Na2BaTi2Si4O14 (Ima2): theory against experiment

Volume. Calculations give 12.76 Å³/atom with r2SCAN. Experiment gives 12.68 Å³/atom (diffraction).

Density. Calculations give 3.48 g/cm³ with r2SCAN. In the lab it is 3.432 g/cm³ (batisite).